Computed values

## RuCo4Si10 (R-3m), -1.5% uniaxial strain along [0001]
GGA-PBE results
lattice constant a: 3.804 Å
lattice constant c: 47.43 Å
density: 5.176 g/cm³
mean distance to the nearest neighbour: 2.303 Å
shortest distance from Ru to its first shell of neighbours: 2.441 Å
longest distance from Ru to its first shell of neighbours: 2.524 Å

## cubic TiC
GGA-PBE results
volume: 10.2 Å³/atom
measured: volume = 10.13 Å³/atom (diffraction)

## GeTi3O8 (C222)
HSE results
calculated band gap: 4.00 eV

## orthorhombic PtPdOTe (Pmm2)
GGA-PBEsol results
density: 9.970 g/cm³
mean distance to the nearest neighbour: 2.246 Å
lattice constant a: 3.457 Å
lattice constant b: 3.519 Å
lattice constant c: 6.094 Å
mean distance from the O site to its 4 nearest neighbours: 2.172 Å

## CaCdAsBr (Pmm2), at 1 GPa
GGA-PBE results
mean electron mass: 0.25 m_e

## tetragonal ZnPb2F6 (I4/mmm)
rVV10 results
hole mass (harmonic mean over directions): 1.191 m_e

## hexagonal SiO2 (P6_322), under biaxial strain of -1.5% in the (11-20) plane
GGA-PBE results
remark: doubtful: the cell may not be fully relaxed
hole mass (harmonic mean over directions): 1.710 m_e
energy relative to the unstrained cell: 3.879 meV/atom
mean in-plane stress, positive in tension: -2.584 GPa

## orthorhombic Ti2SrBaO6 (Amm2), under biaxial strain of +2% in the (001) plane
GGA-PBEsol results
lowest optical phonon at the zone centre (negative if imaginary): -186.0 cm⁻¹
mean electronic relative permittivity: 6.165
long-wavelength refractive index (mean over directions): 2.483
measured: Ba0.5Sr0.5TiO3 (alloy, Pm-3m): electronic permittivity = 5.72 (298 K, square of refractive index, film deposited at 40% OMR, refractive index squared), refractive index = 2.37 (film, at 600 nm, 298 K)